Heusler Co2TiGa: theory against experiment

Formation energy. Calculations give -0.411 eV/atom with LAK, -0.541 eV/atom with HSE06, -0.528 eV/atom with MACE-MPA-0 (a learned potential that was trained on PBE), at its own relaxed structure and not DFT's, -0.572 eV/atom with HSEsol, -0.601 eV/atom with LDA, -0.509 eV/atom with r2SCAN, -0.537 eV/atom with r²SCAN+D3, -0.566 eV/atom with PBE0, -0.565 eV/atom with AM05, -0.492 eV/atom with revPBE, -0.491 eV/atom with B3LYP, -0.563 eV/atom with PBEsol, -0.482 eV/atom with RPBE and -0.516 eV/atom with PBE. Experiment gives -217 kJ/mol, or -0.562 eV per atom (formation enthalpy, give or take 0.027, at 298 K, by direct synthesis calorimetry) and -216.8 kJ/mol, or -0.5617 eV/atom (formation enthalpy, powder, 298 K, high-temperature direct synthesis calorimetry).